In the lab, PbSr (Cmcm) shows a = 5.018, b = 12.23, c = 4.648 Å (on the paper's own axes). We ran DFT (PBEsol) on orthorhombic PbSr (space group Cmcm) and found that its ρ is 6.913 g/cm³, its average nearest-neighbor distance ⟨dNN⟩ is 3.262 Å, its a-axis length is 5.037 Å, its cell parameter along the b axis is 12.19 Å, its lattice parameter c is 4.613 Å and its mean Pb-site bond distance (CN = 2) is 3.092 Å.